Calculated properties

Calculations on Ta$_2$AlCo$_5$ (C222) (+2.4% uniaxial strain along [100]) with DFT-PBEsol yield a DOS within ~0.2 eV of E$_F$ of 0.929 states/eV per atom, a spin polarisation in the vicinity of the Fermi level of -27.65 %, a largest atomic spin magnetic moment of 0.828 Bohr magnetons, an energy difference ΔE with respect to the unstrained lattice of 5.962 meV per atom and a stress along the uniaxial loading direction (positive for tension) of 6.296 GPa. Calculations on Li$_2$AlBSe$_4$ (I-4) with PET-MAD-S 1.6 (machine-learned potential) yield an incompressibility of 46 GPa. Calculations on LaNiGe (P4/nmm) with PET-OMat-S (machine-learned potential) yield a lowest ω$_{opt}$(Γ) (< 0 if imaginary) of 55.39 cm-1. Calculations on RuNiCuAl$_3$ (P4mm) with rev-vdW-DF2 yield an E$_f$ of -0.54 eV per atom. Calculations on CaF2-type PtAl$_2$ with MACE-MPA-0 (machine-learned potential) (remark: without LO-TO splitting) yield a highest-frequency Γ mode without LO–TO splitting of 283 cm-1. With DFT-r2SCAN, we obtain for ordered Sn$_{0.25}$Ge$_{0.75}$S$_{0.5}$Se$_{0.5}$ (R3m) (-0.5% biaxial strain in the (0001) plane) (remark: doubtful: it relaxed to a cell whose proportions differ from the given one's by over 8%; without LO-TO splitting) a highest-frequency Γ mode without LO–TO splitting of 276 cm-1. With PET-OMat-S (machine-learned potential), we obtain for MgIr$_2$Sn$_2$ (P-3m1) (+1.5% biaxial strain in the (11-20) plane) a mean atomic volume of 19.6 Å³ per atom. Calculations on VPd$_2$Ni (P4/mmm) (on the lattice of VPd2Au) with DFT-r2SCAN (remark: without LO-TO splitting) yield a highest-frequency Γ mode without LO–TO splitting of 209 cm-1. Calculations on beta-MoGe$_2$ (I4/mmm) (-3.6% uniaxial strain along [100], other dimensions held) with DFT-r2SCAN yield a DOS within ~0.2 eV of E$_F$ of 0.195 states/eV per atom, an average band velocity magnitude at E$_F$ of 4.198 10⁵ m/s, an energy difference ΔE with respect to the unstrained lattice of 22.05 meV per atom and a stress along the uniaxial loading direction (positive for tension) of -13.41 GPa. With PBE0, we obtain for KSeO$_4$ (P-1) an elastic-constant Debye temperature T$_D$ of 225.6 K. With MACE-MPA-0+D3(BJ) (machine-learned potential), we obtain for BiSb$_3$S$_4$Te$_2$ (Cm) (+2% uniaxial strain along [010]) an energy difference ΔE with respect to the unstrained lattice of 1.482 meV per atom and a stress along the uniaxial loading direction (positive for tension) of 0.910 GPa. With r2SCAN+SOC, we obtain for SrPd$_2$SiP (I4mm) (on the lattice of SrPd2GeP) a DOS within ~0.2 eV of E$_F$ of 0.424 states/eV per atom. Calculations on BGa$_2$As$_2$Sb (P3m1) with DFT-PBEsol yield a calculated energy gap of 0.69 eV. Calculations on Sn$_2$CGe (I-42d) with PET-OMAD-S (machine-learned potential) yield an incompressibility of 80 GPa. With MACE-MPA-0 (machine-learned potential), we obtain for Ca3BeN2O (P4/mmm) a lowest ω$_{opt}$(Γ) (< 0 if imaginary) of 125.6 cm-1. Calculations on Gd2In (P63/mmc) with SevenNet-l3i5 (machine-learned potential) (remark: without LO-TO splitting) yield a highest-frequency Γ mode without LO–TO splitting of 113 cm-1. With TM, we obtain for YAu$_2$Ge$_2$ (I4/mmm) (at 3 GPa) a DOS within ~0.2 eV of E$_F$ of 0.235 states/eV per atom. Calculations on Pt$_4$Sb (I4/m) with DFT-r2SCAN yield a mean atomic volume of 16.4 Å³ per atom. With HSEsol, we obtain for SrScGa (P4/nmm) a maximum zone-centre vibrational frequency of the computational cell of 257.9 cm-1. With DFT-r2SCAN, we obtain for Cd4SnSiO8 (F-43m) a mean atomic volume of 12.8 Å³ per atom. With DFT-PBEsol, we obtain for ordered Ta$_2$Al$_{0.5}$Ga$_{0.5}$ (I422) an incompressibility of 197 GPa. Calculations on half-Heusler MgCuSn with PET-OMAD-S (machine-learned potential) yield a mean atomic volume of 19.4 Å³ per atom. In experiments on it, the volume is 20.09 Å³/atom (diffraction). With G0W0+BSE, we obtain for Pb2HgO2I2 (C2/m) a BSE refractive index at 589 nm of 2.788. With DFT-PBEsol, we obtain for KNaYScTe$_4$ (P2/m) a hole conductivity effective mass (directional harmonic mean) of 0.285 m_e, a modulus of rigidity (Hill average) of 18.58 GPa, an isotropic Young's modulus in the Voigt–Reuss–Hill (VRH) scheme of 46.69 GPa, a maximum zone-centre vibrational frequency of the computational cell of 216.1 cm-1, a mixing enthalpy with respect to P2/m K$_2$YScTe$_4$ and P2/m Na$_2$YScTe$_4$ of 19.50 meV per atom and a VRH Poisson's ratio of 0.256.